DFT results

crystal & symmetry & functional & result & lab value \\
\hline
Rb2PdCl4 & P4/mmm & r2SCAN+rVV10 shifted to the HSE06 gap & index of refraction at 589 nm for light polarized perpendicular to the c-axis 1.80; RI at 589 nm (along c) 1.59 & refractive index = 1.715 (at 589 nm, in the basal plane), refractive index = 1.533 (at 589 nm, along c) \\
CuCr$_4$O$_{12}$ & C2, monoclinic & r2SCAN+U & formation energy -1.5 eV/atom & - \\
IrPtZn5 & P4/mmm & r²SCAN & Bader volume averaged over Ir sites 21.6 Å^3; Bader volume averaged over Pt sites 22.4 Å^3; Bader volume averaged over Zn sites 12.4 Å^3 & - \\
Na$_3$Tl$_3$PdBr$_8$ & C2/m, monoclinic & r2SCAN+rVV10 & centroid of the occupied Br 4p PDOS (E$_{VBM}$ = 0) -2.00 eV & - \\
CoTi2S4 & C2/m & r²SCAN & incompressibility 83 GPa & - \\
Na5SnAs3 & P21/c & r²SCAN & V/N 25 A^3/atom & volume = 24.83 Å³/atom (diffraction) \\
RaGd$_2$PtO$_5$ & P4/mbm, tetragonal & r²SCAN & energy above the ground-state hull 0.0 meV/atom; E$_{coh}$ per atom 6.12 eV/atom; density 10.25 g/cc; heat of formation with spin-orbit effects included -2.854 eV/atom & - \\
Au$_5$ZnSn & P4/mmm, tetragonal & r²SCAN & ρ × λ (worst axis) 11.3 ×10⁻¹⁶ Ω m² & - \\